Relaxed structures from a DFT study of Bi on Mg's site in MgF2 (P42/mnm)

They can include metastable forms and reference structures, such as a clean host or a free molecule. Learned potentials proposed many of the starting structures, and made any amorphous part.

A periodic cell (BiF128Mg63, charge -3), relaxed in r2SCAN with forces of up to 0.16 eV/Å left:
192
Lattice="-9.2388 -9.2388 0 9.2388 -9.2388 0 0 -9.2388 12.1788" pbc="T T T"
Bi 0.489 -17.564 0.028
Mg -0.025 -13.975 0.003
F -5.988 -10.666 0.033
F 3.218 -10.666 0.007
F -1.38 -10.639 0.009
Mg 0.021 -9.251 0.004
Mg 4.656 -9.263 0.017
Mg -4.637 -9.223 0.015
F 5.958 -7.785 0.01
F -1.378 -6.047 0.004
F 3.219 -6.019 0.009
Mg -4.578 -4.598 0.005
Mg -0.006 -4.603 0.008
F -0.223 -15.612 1.171
Mg -2.177 -16.028 1.462
F -3.686 -14.738 1.535
F -5.468 -12.992 1.519
F -0.865 -12.98 1.52
F 3.782 -12.916 1.542
Mg -2.275 -11.585 1.522
Mg 2.292 -11.617 1.539
Mg 7.007 -11.496 1.53
F -3.657 -10.163 1.518
F 0.933 -10.141 1.519
F 3.663 -8.366 1.505
F -0.897 -8.346 1.527
Mg -2.295 -6.945 1.53
Mg 2.323 -6.936 1.52
F 0.906 -5.568 1.512
F -3.663 -5.535 1.531
Mg 2.424 -16.119 1.587
Mg -6.879 -11.648 1.556
F 5.515 -10.165 1.552
F -5.388 -8.3 1.59
F -0.907 -3.771 1.561
F 1.553 -14.334 1.768
F -8.338 -10.615 1.996
F -1.475 -17.634 2.138
Mg 0.004 -18.49 2.96
Mg 0.094 -13.912 3.017
Mg 4.662 -13.854 3.045
F -1.369 -10.652 3.042
Mg 4.627 -9.213 3.042
F 1.396 -7.835 3.037
Mg -4.579 -13.895 3.076
F -7.658 -12.714 3.136
F -3.193 -12.462 3.053
F 6.035 -12.467 3.058
F 1.313 -12.296 3.137
F -5.898 -10.722 3.071
F 7.844 -10.721 3.143
F 3.235 -10.642 3.052
Mg -4.569 -9.276 3.068
Mg 0.025 -9.254 3.05
F -3.174 -7.86 3.073
F -1.376 -6.045 3.053
F 3.22 -6.027 3.055
Mg 0.025 -4.642 3.057
F 1.421 -17.03 3.169
F -3.528 -16.869 3.177
F 3.428 -15.362 3.171
F -1.488 -15.099 3.192
Mg -2.318 -16.203 4.541
Mg -6.919 -11.561 4.547
F 0.95 -19.398 4.636
F 3.732 -17.635 4.602
Mg 2.36 -16.191 4.61
F -3.692 -14.729 4.648
F 0.991 -14.746 4.599
F 5.594 -14.726 4.589
F 3.7 -12.95 4.558
F 8.337 -12.979 4.587
F -5.478 -12.944 4.599
F -0.861 -12.942 4.581
Mg -2.264 -11.581 4.569
Mg 6.931 -11.558 4.582
Mg 2.325 -11.511 4.591
F -3.644 -10.161 4.594
F 0.948 -10.093 4.596
F 5.531 -10.138 4.579
F 3.633 -8.388 4.606
F -0.902 -8.337 4.561
Mg -2.289 -6.928 4.579
Mg 2.316 -6.938 4.562
F 0.884 -5.59 4.597
F -0.91 -17.576 4.659
F -1.391 -19.896 6.117
Mg -4.61 -18.474 6.086
Mg 0.012 -18.486 6.082
F -3.228 -17.073 6.111
F 1.403 -17.071 6.119
F 5.993 -17.063 6.074
F -1.38 -15.276 6.095
F 3.264 -15.281 6.125
F 7.842 -15.257 6.095
F -6.003 -15.245 6.075
Mg -9.231 -13.866 6.093
Mg 0.018 -13.876 6.074
Mg -4.6 -13.843 6.114
Mg 4.615 -13.839 6.07
F -7.822 -12.475 6.091
F -3.202 -12.444 6.107
F 1.406 -12.443 6.108
F 5.996 -12.426 6.094
F -5.973 -10.689 6.093
F -1.365 -10.657 6.081
F 3.246 -10.648 6.118
Mg -4.595 -9.273 6.106
Mg 0.015 -9.226 6.103
F 1.406 -7.816 6.08
F -0.934 -8.314 7.518
F -0.916 -22.173 7.593
Mg -2.312 -20.786 7.616
Mg 2.32 -20.786 7.602
F -3.687 -19.376 7.609
F 0.925 -19.384 7.615
F 3.623 -17.659 7.58
F -5.5 -17.559 7.6
F -0.899 -17.579 7.625
Mg -2.287 -16.169 7.598
Mg 2.307 -16.191 7.62
Mg 6.904 -16.167 7.611
Mg -6.908 -16.147 7.582
F -3.681 -14.757 7.627
F 0.922 -14.784 7.606
F -8.312 -14.734 7.604
F 5.551 -14.68 7.563
F -0.91 -13.008 7.588
F -5.515 -12.947 7.627
F 3.688 -12.937 7.582
Mg -2.271 -11.566 7.614
Mg 2.291 -11.526 7.634
F -3.667 -10.136 7.634
F 0.923 -10.127 7.601
F -7.821 -17.058 8.989
F 5.666 -16.857 8.965
Mg -0.02 -23.075 9.127
F -3.231 -21.681 9.134
F 1.388 -21.659 9.096
F -1.404 -19.863 9.129
F 3.219 -19.89 9.134
Mg -4.603 -18.477 9.13
Mg 0.009 -18.484 9.133
Mg 4.601 -18.475 9.137
F -3.189 -17.084 9.125
F 1.396 -17.082 9.15
F -1.369 -15.289 9.128
F -5.976 -15.245 9.096
F 3.174 -15.244 9.107
F 7.788 -15.206 9.084
Mg 0.013 -13.867 9.131
Mg -4.592 -13.846 9.149
Mg 4.581 -13.838 9.094
F 1.437 -12.505 9.128
F -3.215 -12.45 9.132
F -1.266 -10.818 9.072
F 3.295 -10.682 9.118
Mg -0.039 -9.197 9.19
F 7.626 -17.774 10.002
F 1.041 -10.169 10.493
F 1.001 -23.84 10.596
F -0.867 -22.105 10.623
F 0.92 -19.38 10.648
F 5.489 -19.414 10.633
F -5.47 -17.554 10.618
Mg 6.781 -16.195 10.567
Mg -6.925 -16.129 10.626
F -3.661 -14.76 10.642
F 5.356 -14.802 10.566
F -0.919 -13.017 10.641
F 3.715 -22.19 10.65
Mg -2.299 -20.785 10.662
Mg 2.3 -20.809 10.664
F -3.689 -19.381 10.666
F -0.903 -17.583 10.661
F 3.677 -17.595 10.676
Mg -2.292 -16.173 10.656
Mg 2.324 -16.164 10.663
F 0.913 -14.789 10.66
F 3.721 -12.931 10.657
Mg 2.324 -11.552 10.673
Mg -2.251 -11.506 10.661
F -1.8 -24.164 11.862
F -5.885 -15.259 12.148
Mg -4.572 -23.127 12.162
F -3.211 -21.685 12.169
F 1.354 -21.669 12.162
F -3.19 -17.091 12.175
F 1.392 -17.073 12.173
F -3.218 -12.478 12.177
F 1.456 -12.529 12.172
F -1.408 -10.782 12.172

A periodic cell (BiF52Mg25, charge -2, atomic moments summing to 0.7 μB), relaxed in r2SCAN with forces of up to 0.17 eV/Å left:
78
Lattice="9.2388 0 -3.0447 0 4.6194 -9.1341 4.6194 9.2388 0" pbc="T T T"
F 8.302 10.139 -10.666
Mg 6.725 6.895 -10.643
Mg 11.464 11.578 -10.623
F 10.011 12.973 -10.596
F 10.147 8.43 -10.549
F 8.158 5.643 -10.341
Mg 4.423 4.704 -9.156
F 3.218 7.87 -9.105
F 7.717 7.909 -9.118
Mg 4.575 9.302 -9.119
Mg 9.152 9.267 -9.106
F 5.996 10.634 -9.114
F 10.557 10.662 -9.098
F 12.321 12.51 -9.081
Mg 9.166 4.61 -9.04
Bi 0.509 5.274 -9.038
F 5.923 6.044 -9.008
F 10.599 6.02 -8.981
F 7.93 12.239 -9.01
F 12.923 10.195 -7.708
F 5.454 3.769 -7.633
Mg 2.237 6.973 -7.555
Mg 6.897 6.95 -7.586
Mg 11.507 6.953 -7.568
F 5.478 8.344 -7.608
F 10.094 8.348 -7.596
F 8.248 10.076 -7.569
F 3.658 10.162 -7.581
Mg 11.479 11.586 -7.595
F 3.679 5.594 -7.523
F 8.326 5.599 -7.531
Mg 6.897 11.481 -7.546
F 5.487 12.64 -7.102
F 3.257 3.195 -6.051
F 7.69 3.414 -6.13
Mg 4.608 4.635 -6.085
F 6.021 6.025 -6.051
F 3.168 7.866 -6.058
F 7.806 7.856 -6.06
F 12.374 7.867 -6.116
Mg 4.587 9.244 -6.098
Mg 9.201 9.26 -6.072
F 10.46 10.76 -6.144
Mg 9.227 4.649 -6.041
F 10.63 6.031 -6.047
F 6.116 10.467 -6.002
F 12.757 10.344 -5.126
Mg 2.287 2.337 -4.572
Mg 6.894 2.393 -4.626
F 10.175 3.719 -4.59
F 3.722 5.596 -4.565
F 5.476 8.282 -4.628
F 10.1 8.316 -4.619
F 0.834 3.684 -4.468
F 5.468 3.721 -4.538
F 8.341 5.544 -4.532
Mg 6.933 6.949 -4.525
Mg 11.544 6.976 -4.526
F 8.361 10.193 -4.535
F 6.261 1.276 -3.188
F 1.472 1.381 -3.079
F 3.152 3.364 -3.109
F 6.129 5.9 -3.084
F 7.908 7.867 -3.053
Mg 4.607 9.227 -3.104
Mg 9.34 9.28 -3.069
F 7.772 3.244 -3.017
Mg 9.239 4.557 -3.024
Mg 4.604 4.692 -3.043
F 10.573 5.973 -3.027
F 12.23 7.813 -2.982
F 5.49 8.031 -1.943
F 4.333 1.481 -1.804
Mg 2.476 2.308 -1.568
F 5.494 3.794 -1.514
F 3.684 5.563 -1.522
Mg 6.957 6.949 -1.505
F 2.594 0.408 -0.873

A periodic cell (BiF128Mg63, charge -2, atomic moments summing to 0.7 μB), relaxed in r2SCAN:
192
Lattice="-9.2388 -9.2388 0 9.2388 -9.2388 0 0 -9.2388 12.1788" pbc="T T T"
F 7.667 -10.68 0.007
F -3.195 -7.878 0.04
F -5.985 -6.01 0.004
F 1.418 -3.279 0.001
Bi 0.593 -17.861 0.057
F -5.877 -10.884 0.104
Mg -2.357 -16.137 1.528
F -3.724 -14.754 1.514
F -0.93 -12.921 1.495
F 3.69 -12.945 1.523
Mg -2.339 -11.522 1.499
Mg 2.299 -11.546 1.516
Mg 6.936 -11.524 1.515
F 5.476 -10.154 1.543
F -3.708 -10.117 1.497
F 0.899 -10.145 1.505
F -0.899 -8.314 1.519
F 3.691 -8.326 1.505
Mg -2.322 -6.931 1.512
Mg 2.304 -6.924 1.511
F 0.878 -5.563 1.504
F -3.721 -5.532 1.528
F -0.92 -3.728 1.549
Mg 2.286 -16.111 1.573
F 0.95 -14.628 1.59
F -5.531 -13.037 1.56
Mg -6.918 -11.662 1.572
F -5.506 -8.282 1.565
F -1.037 -17.482 1.815
F -8.311 -10.496 2.04
Mg 4.618 -13.844 3.031
F -3.218 -12.457 3.036
F 6.01 -12.462 3.045
F -1.407 -10.629 3.027
F 3.202 -10.618 3.038
Mg -4.619 -9.248 3.023
Mg -0.007 -9.233 3.023
Mg 4.606 -9.226 3.036
F 1.4 -7.846 3.029
F -1.417 -6.02 3.042
F 3.218 -6.034 3.049
Mg -0.005 -4.643 3.042
Mg -0.01 -18.506 3.12
F -3.303 -17.014 3.07
F -1.452 -15.169 3.058
F 3.222 -15.226 3.085
Mg -4.613 -13.873 3.068
Mg -0.027 -13.8 3.052
F -7.715 -12.677 3.135
F 1.377 -12.403 3.061
F -5.926 -10.72 3.086
F 7.76 -10.615 3.1
F -3.213 -7.842 3.051
F 1.382 -17.059 3.184
Mg -2.297 -16.162 4.548
F 0.901 -10.137 4.538
F -0.916 -8.315 4.535
F -0.922 -17.565 4.629
F 3.72 -17.553 4.562
Mg 2.315 -16.143 4.596
F -3.706 -14.77 4.583
F 5.517 -14.759 4.556
F 0.912 -14.722 4.571
F -5.493 -12.953 4.596
F -0.906 -12.899 4.577
F 3.714 -12.92 4.554
F 8.334 -12.938 4.559
Mg -6.924 -11.568 4.561
Mg -2.324 -11.532 4.55
Mg 2.312 -11.523 4.572
Mg 6.916 -11.545 4.568
F -3.698 -10.131 4.566
F 5.505 -10.145 4.563
F 3.694 -8.323 4.56
Mg -2.327 -6.924 4.561
Mg 2.299 -6.929 4.553
F 0.859 -5.587 4.58
F 0.91 -19.425 4.668
F -1.392 -15.212 6.05
Mg -0.011 -9.228 6.047
F -1.41 -19.865 6.098
Mg -4.613 -18.456 6.069
Mg 0.018 -18.481 6.108
Mg 4.604 -18.468 6.072
F -3.202 -17.059 6.072
F 1.415 -17.073 6.097
F 5.996 -17.061 6.077
F -6.029 -15.241 6.064
F 3.212 -15.231 6.106
F 7.802 -15.227 6.07
Mg -4.611 -13.864 6.098
Mg 9.223 -13.853 6.077
Mg 0.015 -13.824 6.087
Mg 4.616 -13.839 6.069
F -7.822 -12.488 6.095
F -3.213 -12.465 6.07
F 6.031 -12.462 6.075
F 1.421 -12.446 6.086
F -6.021 -10.64 6.082
F -1.42 -10.625 6.058
F 3.221 -10.612 6.078
F 1.408 -7.844 6.056
F 0.905 -10.145 7.505
F -0.92 -8.296 7.503
F -0.894 -22.148 7.593
Mg -2.311 -20.784 7.603
Mg 2.31 -20.782 7.599
F -3.702 -19.398 7.553
F 0.904 -19.395 7.633
F 3.656 -17.582 7.581
F -5.493 -17.525 7.571
F -0.82 -17.515 7.579
Mg -6.943 -16.155 7.576
Mg 2.293 -16.162 7.615
Mg 6.917 -16.153 7.608
Mg -2.237 -16.13 7.567
F -8.371 -14.777 7.58
F -3.695 -14.772 7.609
F 0.873 -14.8 7.589
F 5.515 -14.736 7.574
F -5.502 -12.91 7.591
F -0.904 -12.937 7.598
F 3.742 -12.909 7.571
Mg -2.334 -11.547 7.585
Mg 2.319 -11.514 7.633
F -3.742 -10.138 7.585
F -2.96 -17.215 8.978
F -6.067 -15.135 9.024
F -1.472 -10.637 9.038
Mg -0.001 -23.089 9.122
F -3.216 -21.688 9.123
F 1.393 -21.679 9.111
F -1.417 -19.857 9.129
F 3.198 -19.864 9.123
Mg -0.019 -18.456 9.136
Mg 4.59 -18.458 9.113
Mg -4.534 -18.428 9.077
F -7.795 -17.078 9.064
F 1.4 -17.078 9.141
F 5.824 -16.945 9.051
F 3.209 -15.252 9.121
F -1.402 -15.232 9.132
F 7.745 -15.126 9.086
Mg -4.612 -13.826 9.123
Mg 0.014 -13.846 9.133
Mg 4.605 -13.841 9.103
F 1.544 -12.627 9.06
F -3.232 -12.443 9.116
F 3.32 -10.629 9.1
Mg -0.031 -9.254 9.07
F 8.034 -17.486 10.161
F 0.882 -10.482 10.167
F -4.898 -17.011 10.351
F 0.969 -23.953 10.598
F 3.693 -22.177 10.646
Mg 2.299 -20.783 10.645
F 0.897 -19.382 10.648
F 5.48 -19.38 10.609
Mg -6.752 -16.184 10.584
Mg -2.394 -16.211 10.625
Mg 6.848 -16.125 10.607
F -3.682 -14.712 10.626
F 3.717 -12.96 10.631
F -0.914 -12.947 10.626
Mg -2.284 -11.498 10.646
F -0.907 -22.167 10.659
Mg -2.334 -20.77 10.654
F -3.75 -19.366 10.65
F 3.679 -17.566 10.661
F -0.904 -17.548 10.664
Mg 2.3 -16.158 10.655
F 0.887 -14.79 10.662
F 5.492 -14.731 10.653
Mg 2.344 -11.542 10.659
F -6.601 -18.121 11.243
Mg -4.768 -18.411 12.108
F -1.429 -24.491 12.165
Mg 0.031 -23.135 12.163
F -3.228 -21.693 12.168
F 1.387 -21.676 12.167
F 5.979 -21.723 12.176
F -1.408 -19.861 12.162
F 3.203 -19.867 12.172
Mg -0.012 -18.465 12.169
Mg 4.638 -18.489 12.166
F 1.399 -17.084 12.174
F 5.98 -17.041 12.173
F -1.434 -15.258 12.156
F 3.212 -15.256 12.171
Mg -4.615 -13.852 12.168
Mg -0.04 -13.84 12.166
Mg 4.596 -13.833 12.174

A periodic cell (BiF52Mg25, charge -2, atomic moments summing to 0.7 μB), relaxed in r2SCAN with forces of up to 0.29 eV/Å left:
78
Lattice="9.2388 0 -3.0447 0 4.6194 -9.1341 4.6194 9.2388 0" pbc="T T T"
F 8.356 10.085 -10.694
F 10.167 13.001 -10.683
Mg 6.935 6.984 -10.641
Mg 11.572 11.578 -10.601
F 10.256 8.509 -10.504
F 8.291 5.714 -10.346
Bi 0.647 4.625 -9.306
F 3.346 7.901 -9.154
F 8.084 12.263 -9.199
Mg 4.619 4.633 -9.138
Mg 9.213 4.605 -9.106
F 10.689 6.048 -9.131
F 5.964 6.093 -9.115
F 7.784 7.963 -9.098
Mg 4.643 9.309 -9.134
Mg 9.216 9.328 -9.088
F 6.078 10.606 -9.14
F 10.616 10.705 -9.084
F 7.617 3.385 -9.033
F 1.341 6.737 -9.006
F 13 10.262 -7.717
F 5.482 3.804 -7.586
F 3.714 5.624 -7.618
F 8.355 5.634 -7.585
Mg 6.922 6.969 -7.617
Mg 11.5 6.965 -7.599
F 5.513 8.339 -7.607
F 10.106 8.38 -7.585
F 3.69 10.109 -7.573
F 8.283 10.179 -7.612
Mg 6.889 11.625 -7.62
Mg 11.519 11.597 -7.551
Mg 2.423 7.116 -7.525
F 5.245 12.238 -6.848
F 10.358 10.851 -6.161
F 3.194 3.292 -6.091
F 7.715 3.425 -6.088
Mg 4.586 4.684 -6.091
Mg 9.203 4.701 -6.078
F 6.021 6.052 -6.087
F 10.607 6.075 -6.083
F 7.829 7.866 -6.07
F 12.352 7.865 -6.142
Mg 4.7 9.289 -6.064
Mg 9.169 9.315 -6.068
F 3.275 7.898 -5.993
F 6.318 10.345 -5.99
F 12.494 10.273 -5.213
Mg 2.289 2.348 -4.598
Mg 6.821 2.397 -4.588
F 5.439 3.744 -4.579
F 10.193 3.819 -4.648
F 3.703 5.59 -4.552
Mg 6.939 6.942 -4.556
Mg 11.537 6.965 -4.566
F 10.123 8.372 -4.575
F 0.917 3.783 -4.455
F 8.39 5.595 -4.543
F 5.507 8.294 -4.548
F 8.37 10.216 -4.487
F 6.218 5.782 -3.157
F 1.415 1.446 -3.1
F 7.852 3.232 -3.077
F 3.237 3.26 -3.068
F 6.003 1.472 -3.022
Mg 9.308 4.566 -3.038
Mg 4.62 4.664 -3.046
F 10.613 6.02 -3.024
F 12.427 7.655 -3.028
F 7.865 7.857 -3.044
Mg 4.582 9.244 -3.018
Mg 9.262 9.277 -3.031
F 5.344 7.656 -1.995
Mg 2.323 2.39 -1.556
Mg 7.007 6.83 -1.568
F 3.723 0.968 -1.512
F 5.541 3.758 -1.53
F 3.676 5.512 -1.547

A periodic cell (BiF52Mg25, charge -2, atomic moments summing to 0.7 μB), relaxed in r2SCAN with forces of up to 0.27 eV/Å left:
78
Lattice="9.2388 0 -3.0447 0 4.6194 -9.1341 4.6194 9.2388 0" pbc="T T T"
F 10.118 8.302 -10.676
Mg 6.799 6.938 -10.634
F 8.324 10.118 -10.645
Mg 11.443 11.536 -10.607
F 10.043 12.934 -10.513
F 7.627 5.475 -9.835
F 1.88 5.946 -9.168
Mg 4.508 4.733 -9.119
Mg 9.186 4.662 -9.111
F 10.519 6.192 -9.096
F 3.226 7.939 -9.142
F 7.745 7.912 -9.125
Mg 9.209 9.193 -9.141
Mg 4.645 9.278 -9.142
F 6.131 10.559 -9.15
F 10.59 10.599 -9.112
F 12.513 12.306 -9.092
F 7.85 12.475 -9.114
Bi 4.611 13.656 -9.053
F 5.598 6.34 -9.036
F 5.568 3.799 -7.68
F 8.298 10.127 -7.658
F 12.903 10.115 -7.673
F 3.679 10.196 -7.656
Mg 2.323 6.947 -7.599
Mg 6.882 6.91 -7.641
Mg 11.528 6.956 -7.622
F 5.528 8.414 -7.586
F 10.144 8.373 -7.589
Mg 6.969 11.549 -7.604
Mg 11.521 11.535 -7.598
F 3.693 5.529 -7.467
F 8.328 5.572 -7.466
F 1.467 3.867 -7.009
F 7.764 3.277 -6.12
Mg 4.669 4.584 -6.081
Mg 9.23 4.58 -6.067
F 6.011 6.025 -6.077
F 10.636 5.987 -6.1
F 3.194 7.887 -6.107
F 7.807 7.86 -6.128
Mg 4.596 9.292 -6.125
Mg 9.153 9.3 -6.112
F 6.04 10.639 -6.09
F 10.428 10.79 -6.143
F 3.492 3.023 -6.013
F 12.619 10.165 -5.088
F 5.514 8.319 -4.704
F 10.116 8.344 -4.747
Mg 6.871 2.332 -4.591
Mg 2.315 2.356 -4.598
F 8.279 5.444 -4.592
F 3.67 5.521 -4.612
Mg 11.477 6.915 -4.611
Mg 6.954 6.959 -4.575
F 10.132 3.671 -4.538
F 0.92 3.769 -4.524
F 5.563 3.785 -4.516
F 8.249 10.069 -4.505
F 8.208 7.542 -3.168
F 5.983 1.399 -3.084
F 1.305 1.606 -3.118
F 3.235 3.286 -3.077
Mg 4.596 4.708 -3.058
F 10.598 5.915 -3.056
F 6.028 6.042 -3.064
F 3.277 7.746 -3.088
Mg 9.315 9.14 -3.07
Mg 4.676 9.239 -3.096
F 7.771 3.21 -3.022
Mg 9.179 4.586 -3.048
F 11.817 7.951 -3.047
F 6.262 8.547 -2.299
F 3.781 0.951 -1.663
Mg 2.367 2.327 -1.586
F 5.491 3.778 -1.579
F 3.69 5.576 -1.513
Mg 6.978 6.97 -1.548

A periodic cell (BiF52Mg25, charge +2, atomic moments summing to 0.9 μB), relaxed in r2SCAN with forces of up to 0.29 eV/Å left:
78
Lattice="9.2388 0 -3.0447 0 4.6194 -9.1341 4.6194 9.2388 0" pbc="T T T"
Mg 6.834 7.022 -10.597
F 10.199 8.29 -10.637
F 8.351 10.065 -10.641
Mg 11.472 11.454 -10.58
F 10.174 12.931 -10.643
F 8.264 5.575 -10.39
F 10.664 6.005 -9.164
F 12.48 12.452 -9.153
Mg 4.651 4.626 -9.124
F 1.555 6.082 -9.134
F 6.005 6.051 -9.113
F 7.841 7.836 -9.118
F 3.274 7.865 -9.135
Mg 9.271 9.177 -9.099
Mg 4.645 9.287 -9.138
F 10.623 10.604 -9.078
F 6.01 10.723 -9.132
F 7.823 12.494 -9.144
Mg 9.284 4.587 -8.934
F 12.985 10.182 -7.662
F 0.917 3.734 -7.559
F 5.535 3.708 -7.609
F 3.728 5.546 -7.618
Mg 6.941 6.936 -7.579
F 10.177 8.3 -7.583
F 5.563 8.365 -7.64
F 8.356 10.107 -7.608
F 3.707 10.163 -7.625
Mg 7.038 11.504 -7.606
Mg 11.553 11.553 -7.601
F 8.332 5.516 -7.54
Mg 2.46 7.021 -7.539
F 3.23 3.243 -6.097
F 7.821 3.229 -6.071
Mg 4.632 4.645 -6.095
F 6.035 6.023 -6.078
F 10.63 5.978 -6.123
F 7.889 7.815 -6.067
Mg 9.262 9.219 -6.076
Mg 4.669 9.275 -6.137
F 6.047 10.679 -6.111
F 10.625 10.652 -6.084
Mg 9.23 4.592 -6.023
F 3.272 7.885 -6.028
F 12.893 10.196 -4.814
Mg 2.355 2.293 -4.57
Mg 6.828 2.393 -4.596
F 3.711 5.566 -4.591
Mg 11.464 6.84 -4.616
Mg 2.323 6.932 -4.563
Mg 6.969 6.912 -4.569
F 5.605 8.343 -4.646
F 0.928 3.655 -4.473
F 10.191 3.673 -4.541
F 5.53 3.777 -4.529
F 8.327 5.468 -4.494
F 10.191 8.317 -4.55
F 8.385 10.158 -4.547
Mg 4.671 9.21 -3.231
F 3.276 3.26 -3.098
Mg 4.598 4.72 -3.061
Bi 9.131 0.148 -3.028
F 6.17 1.316 -3.03
F 1.456 1.367 -3.003
F 7.969 3.013 -3.028
Mg 9.277 4.56 -3.017
F 10.632 5.995 -3.029
F 6.01 6.088 -3.022
F 3.258 7.825 -3.007
F 7.863 7.834 -3.023
F 12.406 7.754 -3.031
Mg 9.263 9.217 -3.038
Mg 2.456 2.397 -1.588
F 5.53 3.79 -1.563
F 5.537 8.352 -1.557
F 3.781 0.944 -1.532
F 3.69 5.551 -1.508
Mg 7.029 6.866 -1.526

A periodic cell (BiF128Mg63, charge +2, atomic moments summing to 0.9 μB), relaxed in r2SCAN with forces of up to 0.14 eV/Å left:
192
Lattice="-9.2388 -9.2388 0 9.2388 -9.2388 0 0 -9.2388 12.1788" pbc="T T T"
Bi -0.132 -18.339 0.001
F -3.227 -12.472 -0.001
F 3.251 -10.673 -0.001
Mg 0.008 -9.253 -0.001
Mg -4.598 -9.244 -0.001
F -3.226 -7.837 -0.001
F 1.415 -7.849 -0.001
F -1.404 -6.012 -0.001
F -3.22 -3.233 -0.001
F 0.925 -14.825 1.524
F -3.734 -14.747 1.492
F -5.524 -12.958 1.522
F -0.924 -13.021 1.499
F 3.726 -12.973 1.531
Mg -6.874 -11.603 1.538
Mg -2.301 -11.567 1.513
Mg 2.32 -11.568 1.518
F -3.73 -10.178 1.514
F 0.926 -10.172 1.5
F 5.574 -10.164 1.525
F -5.531 -8.33 1.521
F -0.906 -8.338 1.502
F 3.764 -8.322 1.502
Mg -2.301 -6.938 1.518
Mg 2.318 -6.939 1.513
F -3.709 -5.532 1.531
F 0.934 -5.505 1.514
F -0.913 -3.703 1.52
Mg -2.404 -16.088 1.574
Mg 2.431 -16.087 1.608
Mg 6.845 -11.663 1.607
F -8.343 -10.136 1.593
F -0.978 -17.523 1.796
F 1.408 -17.11 3.027
F -3.216 -12.48 3.026
F 1.413 -12.491 3.025
F -7.853 -12.428 3.039
F -1.389 -10.662 3.02
F 3.242 -10.66 3.026
F 7.865 -10.653 3.032
F -6.049 -10.629 3.041
Mg 0.01 -9.254 3.002
F 1.415 -7.852 3.02
F -3.226 -7.844 3.027
F -1.398 -6.014 3.027
F 3.235 -6.027 3.026
Mg 0.009 -4.631 3.049
F -3.229 -17.071 3.061
F -1.412 -15.263 3.058
F 3.243 -15.255 3.123
Mg -4.621 -13.862 3.06
Mg 0.007 -13.87 3.053
Mg 4.629 -13.87 3.076
F 6.011 -12.483 3.118
Mg -4.606 -9.253 3.05
Mg 4.617 -9.252 3.053
Mg 0.025 -18.509 3.27
Mg -2.303 -11.565 4.543
Mg 2.32 -11.567 4.549
F 0.925 -10.169 4.51
F -0.909 -8.334 4.507
Mg -2.306 -6.937 4.545
Mg 2.32 -6.939 4.543
F 3.699 -17.592 4.564
Mg -2.319 -16.167 4.611
Mg 2.313 -16.187 4.615
F -3.706 -14.776 4.559
F 0.903 -14.807 4.562
F 5.539 -14.782 4.579
F -5.526 -12.957 4.558
F -0.902 -12.965 4.561
F 3.714 -12.959 4.577
F 8.347 -12.942 4.565
Mg -6.909 -11.574 4.601
Mg 6.941 -11.558 4.616
F -3.709 -10.169 4.557
F 5.559 -10.148 4.562
F 3.717 -8.343 4.563
F 0.926 -5.532 4.556
F 0.933 -19.416 4.675
F -0.913 -17.572 4.658
Mg 0.005 -9.249 5.983
F -1.389 -19.884 6.119
F -3.22 -17.089 6.112
F 1.398 -17.095 6.117
F -6.012 -15.27 6.065
F -1.393 -15.265 6.111
F 3.225 -15.271 6.112
Mg -4.614 -13.869 6.084
Mg 0.009 -13.872 6.089
Mg 4.624 -13.869 6.091
F -7.826 -12.483 6.108
F -3.213 -12.47 6.064
F 1.412 -12.482 6.069
F 6.025 -12.47 6.112
F -6.002 -10.657 6.108
F 3.238 -10.657 6.068
F -1.387 -10.644 6.058
Mg -4.612 -9.254 6.087
Mg 4.627 -9.254 6.09
F -3.22 -7.85 6.064
F 1.401 -7.857 6.058
F -1.394 -6.024 6.065
Mg 0.009 -4.634 6.087
Mg 0.003 -18.488 6.192
F 0.935 -10.176 7.5
F -0.912 -8.331 7.517
F -0.903 -22.204 7.615
Mg -2.304 -20.805 7.633
Mg 2.319 -20.805 7.627
F -3.71 -19.409 7.62
F -5.539 -17.592 7.613
F 3.715 -17.582 7.612
Mg -6.924 -16.188 7.561
Mg -2.305 -16.176 7.631
Mg 2.317 -16.179 7.633
Mg 6.92 -16.165 7.564
F -8.336 -14.808 7.614
F -3.698 -14.781 7.597
F 0.924 -14.771 7.62
F 5.531 -14.776 7.617
F -5.524 -12.958 7.599
F 3.712 -12.957 7.618
F -0.893 -12.943 7.611
Mg -2.298 -11.557 7.56
Mg 2.33 -11.573 7.575
F -3.68 -10.148 7.614
F 0.924 -19.409 7.665
F -0.91 -17.575 7.669
Mg 0.026 -9.27 8.905
Mg 0.007 -23.109 9.124
Mg -4.606 -18.492 9.127
Mg 4.617 -18.491 9.122
F -7.829 -17.11 9.149
F -3.226 -17.083 9.149
F 6.009 -17.071 9.113
F -5.995 -15.254 9.053
F -1.398 -15.254 9.149
F 7.826 -15.263 9.118
Mg -4.609 -13.87 9.099
Mg 0.008 -13.87 9.127
Mg 4.617 -13.863 9.117
F -3.227 -12.482 9.057
F 1.384 -12.427 9.136
F -1.373 -10.652 9.144
F 3.188 -10.628 9.136
F -3.217 -21.72 9.15
F 1.413 -21.731 9.151
F -1.39 -19.903 9.157
F 3.241 -19.899 9.15
Mg 0.009 -18.494 9.174
F 1.414 -17.091 9.156
F 3.234 -15.266 9.15
F 8.259 -17.521 10.375
F 3.728 -22.21 10.645
Mg -6.808 -16.087 10.568
Mg 6.833 -16.087 10.601
F -3.708 -14.769 10.645
Mg -2.394 -11.662 10.57
Mg 2.363 -11.603 10.637
F 0.892 -10.134 10.586
F 0.924 -24.065 10.652
F -0.925 -22.26 10.677
Mg -2.302 -20.806 10.663
Mg 2.32 -20.807 10.658
F -3.731 -19.417 10.662
F 0.926 -19.41 10.676
F 5.574 -19.403 10.65
F -5.53 -17.568 10.656
F -0.907 -17.577 10.674
F 3.763 -17.562 10.674
Mg -2.301 -16.178 10.659
Mg 2.317 -16.179 10.663
F 0.934 -14.744 10.662
F 5.504 -14.746 10.684
F 3.715 -12.958 10.654
F -0.913 -12.942 10.657
F -1.283 -24.7 12.177
Mg 0.032 -23.122 12.178
F 1.425 -21.74 12.177
F -1.39 -19.904 12.178
F -6.098 -19.83 12.177
Mg 4.627 -18.514 12.177
F 6.184 -17.185 12.177
F -7.702 -17.019 12.177
F -6.002 -15.26 12.177
F 3.226 -15.256 12.177
Mg -4.607 -13.869 12.178
Mg 0.001 -13.875 12.178
Mg 4.592 -13.837 12.178
F 1.351 -12.378 12.177
F -1.464 -10.755 12.178
